DFT results

According to HSE06, the (100) surface of GeO2 (space group P43212) (7.5 Å film) has a calculated smallest direct gap of 4.472 eV. Experimentally, bulk GeO2 (rutile, P42/mnm) has a band gap of 4.68 eV (10 K, optical absorption).
According to HSE06, a two-dimensional (2D) nanosheet of α-vanadia (2-layer slab) has an electron affinity of 6.44 eV. When V2O5 (Pmmn) is measured, the electron affinity is 6.46 eV.
According to HSE06, the (110) surface plane of lead monotelluride (PbTe) (space group Fm-3m) (4.5 Å thick layer) has a calculated band gap of 1.54 eV. When bulk PbTe (Fm-3m) is measured, the band gap is 0.29 eV (bulk).
At the r2SCAN level, S substituting for Te (next to 6 In) in In2GaTe3 (space group P-3m1) (1 in 12) shows a density of states within about 0.4 eV of the Fermi level of 0.394 states/eV per atom.
At the r2SCAN level, the Ta3WMo2(010) surface (space group Amm2) (9.6 Å thick layer) shows a mean distance to the nearest neighbour of 2.613 Å, a distance between the film's outermost nuclei of 7.900 Å and a shortest distance between two atoms of 2.441 Å.
At the PBEsol level, the hexagonal diamond elemental silicon(10-10) surface (space group P6_3/mmc) (hydrogen-terminated film, 13.3 Å thick) shows a surface energy relative to the bulk and H2 molecules of 0.195 J/m².
At the PBEsol level, Al3PAsSb (space group Cm) shows a shortest distance between two atoms of 2.373 Å.
According to PBEsol, ordered Ta0.5Nb0.5SSe (space group P-6m2) (remark: doubtful) has a density of states within about 0.4 eV of the Fermi level of 0.670 states/eV per atom.
According to MS2, sulfur-site phosphorus (PS) in pyrite copper disulphide (1 out of 16) (remark: doubtful: it includes the strain energy of another functional's geometry) has a substitution energy of 0.26 eV.
According to LDA, the MnCrGe2(110) surface (space group Fm-3m) (8.2 Å thick layer) has a work function of 4.81 eV.
According to HSE06+D3(BJ)-ATM, ordered Sn0.5Si0.5O2 (space group P-42_1m) has a calculated band gap of 3.59 eV.
According to PW91, the ordered Hf0.5Zr0.5Zn(110) surface (space group P4mm) (8.7 Å thick layer) has a density of states within about 0.2 eV of the Fermi level of 0.874 states/eV per atom.
According to PBE+D3(BJ), a neutral oxygen vacancy (VO) (next to 3 Al and 1 Cd) in ordered Cd0.5Zn0.5Al2O4 (space group F-43m) (28-atom simulation cell, with respect to the elemental phases) (remark: doubtful: it includes the strain energy of another functional's geometry) has a formation energy of 4.45 eV.
At the PBEsol level, a neutral native platinum interstitial (Pt_i) in CoPtSi4 (space group R-3m) (24-atom simulation cell, with respect to the elemental phases) shows a formation energy of 2.14 eV.
At the PW91 level, rock-salt HfN (space group Fm-3m) shows a density of states within about 0.4 eV of the Fermi level of 0.302 states/eV per atom.
According to PBE, a neutral Na vacancy (site 1 of 3) in Na3GdBr6 (space group R3) (30-atom cell) (remark: doubtful) has a net spin moment of the cell of 21.61 μB and a largest spin moment on one atom of 6.765 μB.